Computed values

[r²SCAN] FrNa2AsS4 (I-42m), +2.25% biaxial strain in the (100) plane: c-axis lattice parameter = 9.115 angstrom, mass per unit volume = 3.265 g/cm³, average distance from each atom to its closest neighbor = 2.517 angstrom, shortest Na nearest-neighbour distance = 2.832 angstrom, largest Na–ligand distance in the first coordination shell = 2.917 angstrom, strain component in the direction normal to (100) = -1.675 %
[r²SCAN] Tl3H2F (I4/mmm) (remark: doubtful): c-axis lattice parameter = 19.52 angstrom
[HSE06] CdZnSi2As4 (I-4), (100) biaxial strain, ε = +2%: c-axis lattice parameter = 11.20 angstrom, mass per unit volume = 4.753 g/cm³, average distance from each atom to its closest neighbor = 2.427 angstrom, shortest Zn nearest-neighbour distance = 2.511 angstrom, largest Zn–ligand distance in the first coordination shell = 2.520 angstrom, strain component in the direction normal to (100) = -1.871 %
[r2SCAN+rVV10] SnGe3O6 (R3) (remark: doubtful): c-axis lattice parameter = 19.45 angstrom
[r²SCAN] BaMgAl3 (I-4m2), uniaxial strain ∥ [100]: -1%: c-axis lattice parameter = 11.82 angstrom, mass per unit volume = 3.212 g/cm³, average distance from each atom to its closest neighbor = 2.903 angstrom, shortest Ba nearest-neighbour distance = 3.522 angstrom, largest Ba–ligand distance in the first coordination shell = 3.760 angstrom, mean transverse normal strain = 0.237 %
[GGA-PBEsol] ScTl2InCl6 (R3), uniaxial strain ∥ [1-100]: +3%: c-axis lattice parameter = 18.23 angstrom, mass per unit volume = 4.270 g/cm³, average distance from each atom to its closest neighbor = 2.664 angstrom, shortest Tl nearest-neighbour distance = 3.126 angstrom, largest Tl–ligand distance in the first coordination shell = 3.328 angstrom, mean transverse normal strain = -1.651 %
[r2SCAN+D3(BJ)] β-indium monoselenide, uniaxial strain ∥ [11-20]: -0.5%: c-axis lattice parameter = 16.98 angstrom, mass per unit volume = 5.434 g/cm³, average distance from each atom to its closest neighbor = 2.641 angstrom, shortest Se nearest-neighbour distance = 2.641 angstrom, largest Se–ligand distance in the first coordination shell = 2.643 angstrom, mean transverse normal strain = 0.130 % [observed: unstrained InSe (beta polytype, hexagonal, P63/mmc): a = 4.005, c = 16.66 Å (single crystal, X-ray diffraction); unstrained InSe (hexagonal, P63/mmc): density 5.55 g/cm³]
[r²SCAN] Zr2Al (I4/mcm), uniaxial strain ∥ [100]: +3%: c-axis lattice parameter = 5.380 angstrom, mass per unit volume = 5.460 g/cm³, average distance from each atom to its closest neighbor = 2.853 angstrom, shortest Al nearest-neighbour distance = 2.690 angstrom, largest Al–ligand distance in the first coordination shell = 2.948 angstrom, mean transverse normal strain = -0.992 % [observed: unstrained Zr2Al (I4/mcm): a = 6.854, c = 5.501 Å (powder, X-ray diffraction); unstrained Zr2Al (phase not stated): density 5.654 g/cm³ (X-ray density)]
[GGA-PBEsol] NaDyS2 (R-3m), (11-20) biaxial strain, ε = +2% (remark: doubtful): c-axis lattice parameter = 20.12 angstrom, strain component in the direction normal to (11-20) = -0.954 % [observed: unstrained NaDyS2 (α-NaFeO2 type, R-3m): a = 3.978, c = 19.92 Å (X-ray diffraction)]
[r2SCAN+D3(BJ)] Ta2Se (P4/nmm), uniaxial strain ∥ [100]: +0.8%: c-axis lattice parameter = 9.890 angstrom, mass per unit volume = 13.03 g/cm³, average distance from each atom to its closest neighbor = 2.720 angstrom, shortest Ta nearest-neighbour distance = 2.668 angstrom, largest Ta–ligand distance in the first coordination shell = 3.390 angstrom, mean transverse normal strain = -0.259 % [observed: unstrained Ta2Se (P4/nmm): a = 3.375, c = 9.832 Å]
[r²SCAN] tau-MnAl (P4/mmm), -0.5% uniaxial strain along [100]: c-axis lattice parameter = 3.669 angstrom, mass per unit volume = 5.061 g/cm³, average distance from each atom to its closest neighbor = 2.651 angstrom, shortest Mn nearest-neighbour distance = 2.651 angstrom, largest Mn–ligand distance in the first coordination shell = 2.713 angstrom, mean transverse normal strain = 0.183 % [observed: unstrained MnAl (τ (L1_0), P4/mmm): density 5.2 g/cm³; unstrained MnAl (τ, tetragonally distorted CsCl type, P4/mmm): a = 2.77, c = 3.54 Å]
[r²SCAN] BaCdOPo (P63mc), (10-10) biaxial strain, ε = +1.5%: c-axis lattice parameter = 13.70 angstrom, mass per unit volume = 6.528 g/cm³, average distance from each atom to its closest neighbor = 2.455 angstrom, shortest Ba nearest-neighbour distance = 2.642 angstrom, largest Ba–ligand distance in the first coordination shell = 2.674 angstrom, strain component in the direction normal to (10-10) = -1.256 %
[GGA-PBEsol] RbLiO (P4/nmm) (remark: doubtful): c-axis lattice parameter = 8.146 angstrom
[GGA-PBEsol] Ti8Mo2NiPt (I4/mmm), (100) biaxial strain, ε = +1.5%: c-axis lattice parameter = 19.11 angstrom, mass per unit volume = 7.418 g/cm³, average distance from each atom to its closest neighbor = 2.648 angstrom, shortest Ti nearest-neighbour distance = 2.642 angstrom, largest Ti–ligand distance in the first coordination shell = 3.269 angstrom, strain component in the direction normal to (100) = -1.724 %
[r²SCAN] Mg3CuGa2Al3 (P-62m) (remark: doubtful: two programs disagree under PBEsol): c-axis lattice parameter = 3.929 angstrom
[r²SCAN] TaNbCo4Al6 (I4/mmm), (100) biaxial strain, ε = -1%: c-axis lattice parameter = 19.23 angstrom, mass per unit volume = 7.241 g/cm³, average distance from each atom to its closest neighbor = 2.489 angstrom, shortest Co nearest-neighbour distance = 2.418 angstrom, largest Co–ligand distance in the first coordination shell = 2.464 angstrom, strain component in the direction normal to (100) = 0.775 %
[r²SCAN] MgInAlTe4 (I-4), uniaxial strain ∥ [100]: -1%: c-axis lattice parameter = 12.38 angstrom, mass per unit volume = 4.694 g/cm³, average distance from each atom to its closest neighbor = 2.687 angstrom, shortest Te nearest-neighbour distance = 2.635 angstrom, largest Te–ligand distance in the first coordination shell = 2.817 angstrom, mean transverse normal strain = 0.336 %
[r2SCAN+D3(BJ)] CdI2-type tin diselenide (remark: doubtful: two programs disagree under rev-vdW-DF2): c-axis lattice parameter = 6.222 angstrom [observed: a = 3.811, c = 6.136 Å (diffraction)]
[r²SCAN] TaPd (P4/nmm), uniaxial strain ∥ [100]: -1.6%: c-axis lattice parameter = 6.086 angstrom, mass per unit volume = 14.59 g/cm³, average distance from each atom to its closest neighbor = 2.691 angstrom, shortest Ta nearest-neighbour distance = 2.691 angstrom, largest Ta–ligand distance in the first coordination shell = 3.322 angstrom, mean transverse normal strain = 0.689 %
[HSE06] PbO2 (lead dioxide) (I4/m), uniaxial strain ∥ [110]: -4.5%: c-axis lattice parameter = 3.364 angstrom, mass per unit volume = 7.769 g/cm³, average distance from each atom to its closest neighbor = 2.146 angstrom, shortest Pb nearest-neighbour distance = 2.132 angstrom, largest Pb–ligand distance in the first coordination shell = 2.199 angstrom, mean transverse normal strain = 1.347 % [observed: unstrained PbO2 (plattnerite (rutile type), P42/mnm): density 9.42 g/cm³]
[r²SCAN] CsMg4PAs2 (P4/mmm), (100) biaxial strain, ε = -2%: c-axis lattice parameter = 10.51 angstrom, mass per unit volume = 3.348 g/cm³, average distance from each atom to its closest neighbor = 2.755 angstrom, shortest P nearest-neighbour distance = 2.715 angstrom, largest P–ligand distance in the first coordination shell = 2.744 angstrom, strain component in the direction normal to (100) = 0.641 %
[r2SCAN+D3(BJ)] 2H-tungsten diselenide, uniaxial strain ∥ [11-20]: -1.5%: c-axis lattice parameter = 13.11 angstrom, mass per unit volume = 9.299 g/cm³, average distance from each atom to its closest neighbor = 2.523 angstrom, shortest Se nearest-neighbour distance = 2.523 angstrom, largest Se–ligand distance in the first coordination shell = 2.534 angstrom, mean transverse normal strain = 0.270 % [observed: unstrained WSe2 (2H, P63/mmc): a = 3.282, c = 12.937 Å; unstrained WSe2 (P63/mmc): density 9.2 g/cm³]
[r²SCAN] BSiPN4 (R3), (10-10) biaxial strain, ε = +4.5%: c-axis lattice parameter = 14.16 angstrom, mass per unit volume = 2.377 g/cm³, average distance from each atom to its closest neighbor = 1.523 angstrom, shortest B nearest-neighbour distance = 1.454 angstrom, largest B–ligand distance in the first coordination shell = 1.495 angstrom, strain component in the direction normal to (10-10) = -1.789 %
[r²SCAN] Ga3N2As (P3m1), (10-10) biaxial strain, ε = -1%: c-axis lattice parameter = 16.99 angstrom, mass per unit volume = 5.968 g/cm³, average distance from each atom to its closest neighbor = 2.038 angstrom, shortest As nearest-neighbour distance = 2.286 angstrom, largest As–ligand distance in the first coordination shell = 2.441 angstrom, strain component in the direction normal to (10-10) = 0.708 %
[r²SCAN] Ga2AlPSb2 (P3m1), (10-10) biaxial strain, ε = -2%: c-axis lattice parameter = 10.10 angstrom, mass per unit volume = 4.799 g/cm³, average distance from each atom to its closest neighbor = 2.484 angstrom, shortest Ga nearest-neighbour distance = 2.333 angstrom, largest Ga–ligand distance in the first coordination shell = 2.618 angstrom, strain component in the direction normal to (10-10) = 1.315 %
[r²SCAN] Ga3Al2N4P (R3m), -1% biaxial strain in the (10-10) plane: c-axis lattice parameter = 40.34 angstrom, mass per unit volume = 4.715 g/cm³, average distance from each atom to its closest neighbor = 1.945 angstrom, shortest N nearest-neighbour distance = 1.880 angstrom, largest N–ligand distance in the first coordination shell = 1.986 angstrom, strain component in the direction normal to (10-10) = 0.709 %
[GGA-PBEsol] Li2O (P42/mnm), +1.5% uniaxial strain along [100]: c-axis lattice parameter = 3.061 angstrom, mass per unit volume = 1.765 g/cm³, average distance from each atom to its closest neighbor = 1.890 angstrom, shortest O nearest-neighbour distance = 1.890 angstrom, largest O–ligand distance in the first coordination shell = 1.909 angstrom, mean transverse normal strain = -0.727 % [observed: unstrained Li2O (Fm-3m): density 2013 kg/m³ (298 K)]
[r²SCAN] SrO2 (strontium peroxide) (Cmcm), (001) biaxial strain, ε = -1%: c-axis lattice parameter = 4.913 angstrom, mass per unit volume = 3.869 g/cm³, average distance from each atom to its closest neighbor = 1.818 angstrom, shortest Sr nearest-neighbour distance = 2.470 angstrom, largest Sr–ligand distance in the first coordination shell = 2.577 angstrom, strain component in the direction normal to (001) = 0.402 % [observed: unstrained SrO2 (I4/mmm): density 4.78 g/cm³]
[r²SCAN] Cs2AgF5 (P4/mmm) (remark: doubtful): c-axis lattice parameter = 4.700 angstrom
[GGA-PBEsol] Ga2NP (R3m), -2% uniaxial strain along [1-100]: c-axis lattice parameter = 17.54 angstrom, mass per unit volume = 4.970 g/cm³, average distance from each atom to its closest neighbor = 2.054 angstrom, shortest P nearest-neighbour distance = 2.247 angstrom, largest P–ligand distance in the first coordination shell = 2.346 angstrom, mean transverse normal strain = 0.555 %
[r²SCAN] rutile-type silica, uniaxial strain ∥ [100]: -1%: c-axis lattice parameter = 2.677 angstrom, mass per unit volume = 4.285 g/cm³, average distance from each atom to its closest neighbor = 1.762 angstrom, shortest O nearest-neighbour distance = 1.762 angstrom, largest O–ligand distance in the first coordination shell = 1.803 angstrom, mean transverse normal strain = 0.271 % [observed: SiO2 (stishovite, P42/mnm): density 4.29 g/cm³ (quenched, zero pressure); unstrained SiO2 (rutile type, P42/mnm): a = 4.18, c = 2.668 Å (single crystal, single-crystal XRD)]
[r²SCAN] BaN6 (Fddd) (remark: doubtful: two programs disagree under PBEsol): c-axis lattice parameter = 12.47 angstrom